Simulation summary

monoclinic LiSeO3F in C2/m
functional: rVV10
enthalpy of formation: -1.3 eV atom⁻¹

Mg3Cu4Al in P4/mmm
functional: r²SCAN
volume per atom: 15 Å³ per atom

In2GaAl2Sb5 in R3m
functional: GAM
G_VRH: 23.58 GPa
E_VRH: 58.33 GPa
elastic stiffness constant C11: 71.78 GPa
elastic stiffness constant C12: 21.44 GPa
elastic stiffness constant C13: 17.03 GPa
elastic stiffness constant C33: 77.90 GPa

trigonal Ga2NAs in P3m1, ε_biax = +0.5% in the (11-20) plane
functional: SevenNet-0 (machine-learned potential)
volume per atom: 18 Å³ per atom

MoB2 in Pmmn
functional: HSE06
elastic Debye temperature θD: 917.6 K
measured: MoB2 (phase not stated): Debye temperature = 534 K (calorimetric, low-temperature heat capacity)

cubic Ba3InO in Pm-3m, ε_biax = +3% in the (001) plane
functional: rev-vdW-DF2
average DOS within approximately ±0.2 eV of the Fermi level: 0.919 states/eV per atom

CaMn2Bi2 in P-3m1
functional: LDA
remark: not the ground state
total magnetic moment per atom: 1.8 μB per atom

tetragonal Al2SiTe in I-42d
functional: LDA
elastic Debye temperature θD: 337.2 K

rhombohedral Cd4MgS4Se in R3m, ε_biax = +1.6% in the (11-20) plane
functional: r²SCAN
c lattice constant: 51.84 Å
crystal density: 4.364 g/cm³
mean distance to the closest neighbouring atom: 2.542 Å
minimum first-shell distance around Cd: 2.557 Å
distance from Cd to its farthest first-shell neighbor: 2.669 Å
out-of-plane strain normal to (11-20): -1.533 %

Y3ZrN4 in Cmmm
functional: PBEsol
volume per atom: 14 Å³ per atom

orthorhombic BeMn2O3 in Imm2, in the BeZn2O3 lattice
functional: r²SCAN
remark: without LO-TO splitting
highest-frequency Γ mode without LO–TO splitting: 841 cm⁻¹

tetragonal Ti2Pt2InSb in I-42d
functional: r²SCAN
softest optical mode frequency at q = 0 (negative if unstable): 84.72 cm⁻¹
directionally averaged lattice thermal conductivity κL at 300 K: 13.50 W/m-K
in-plane (⊥ c) lattice thermal conductivity at 300 K: 13.74 W/m-K
lattice thermal conductivity in the c direction at 300 K: 13.01 W/m-K
Tr(κL)/3 at 300 K with zero isotopic mass variance: 13.66 W/m-K

Bi2Te3-type In2Te3
functional: rVV10
volume per atom: 32 Å³ per atom
measured: In2Te3 (F-43m): volume = 35.18 Å³/atom (diffraction)

hexagonal KAgTe in P63/mmc
functional: SevenNet-0 (machine-learned potential)
bulk elastic modulus: 20 GPa

rhombohedral ordered Si0.25Ge0.75 in R3m
functional: optB86b-vdW
volume per atom: 23 Å³ per atom

hexagonal Au3Ag3Sn2 in P-6m2
functional: SevenNet-l3i5 (machine-learned potential)
volume per atom: 20 Å³ per atom

BaSrN6Cl2 in Pm
functional: SevenNet-0 (machine-learned potential)
G_VRH: 17.28 GPa
E_VRH: 43.99 GPa
frequency of the highest optical mode at Γ in the computed cell: 2194 cm⁻¹
energy relative to the composition-weighted average of BaN3Cl and SrN3Cl in their P21/m forms: 6.468 meV atom⁻¹
Poisson's ratio (Hill): 0.273
polycrystalline P-wave velocity: 4.101 km s⁻¹

Ni8Al3B in P422
functional: MACE-MPA-0 (machine-learned potential)
softest optical mode frequency at q = 0 (negative if unstable): 53.53 cm⁻¹

Mg2Sc2MoWO8 in C2/m, -0.75% uniaxial strain along [010]
functional: r²SCAN
remark: not the ground state; without LO-TO splitting
highest-frequency Γ mode without LO–TO splitting: 657 cm⁻¹

hexagonal Ti5AlC2 in P-6m2, in the Zr5AlC2 lattice
functional: WC
average DOS within approximately ±0.2 eV of the Fermi level: 0.879 states/eV per atom

trigonal RuCo2Ag in P3m1, under 9 GPa
functional: r²SCAN
unit-cell parameter a: 2.619 Å
c lattice constant: 8.534 Å
crystal density: 10.71 g/cm³
mean distance to the closest neighbouring atom: 2.473 Å
minimum first-shell distance around Ru: 2.511 Å
distance from Ru to its farthest first-shell neighbor: 2.866 Å

tetragonal KAuSe2 in P4/mbm
functional: r2SCAN+D3(BJ)
volume per atom: 27 Å³ per atom
measured: volume = 27.16 Å³/atom (diffraction)

Rb2SeCl4I2 in I4/mmm
functional: r²SCAN
mean clamped-ion dielectric constant: 4.223
long-wavelength index of refraction (isotropic average): 2.055

trigonal Ga4Al2Sb3P3 in P3m1
functional: PET-OMAD-S (machine-learned potential)
softest optical mode frequency at q = 0 (negative if unstable): 31.89 cm⁻¹
directionally averaged lattice thermal conductivity κL at 300 K: 11.76 W/m-K
in-plane (⊥ c) lattice thermal conductivity at 300 K: 13.96 W/m-K
lattice thermal conductivity in the c direction at 300 K: 7.358 W/m-K
Tr(κL)/3 at 300 K with zero isotopic mass variance: 11.96 W/m-K

monoclinic PtSnSeS2 in C2/m
functional: r2SCAN+rVV10
remark: without LO-TO splitting
highest-frequency Γ mode without LO–TO splitting: 379 cm⁻¹

trigonal FeGa2S4
functional: r2SCAN+rVV10
volume per atom: 19 Å³ per atom
measured: volume = 19.91 Å³/atom (diffraction)

cubic Sc4Ni3PtSb4 in P-43m
functional: PBEsol+DMFT
largest long-lived d-shell local moment in the paramagnetic state: 0.032 μB
max. instantaneous d moment: 0.957 μB

Al2AsSb in R3m
functional: PET-OMAD-S (machine-learned potential)
elastic stiffness constant C44: 28.33 GPa
Poisson's ratio (Hill): 0.267
Vickers hardness (empirical model): 4.721 GPa
polycrystalline P-wave velocity: 4.951 km s⁻¹
shear sound speed (polycrystalline): 2.792 km s⁻¹
elastic Debye temperature θD: 312.4 K

hexagonal ZrAgAl in P-6m2
functional: PET-OMAD-S (machine-learned potential)
volume per atom: 18 Å³ per atom

tetragonal KIn2TaSe4 in I-42m
functional: PBEsol
CBM effective mass: 0.97 mₑ

Ag4Cl3Br in I-42m
functional: r2SCAN+D3(BJ)
volume per atom: 27 Å³ per atom

trigonal SrCd2P2 in P-3m1
functional: r2SCAN-L
volume per atom: 24 Å³ per atom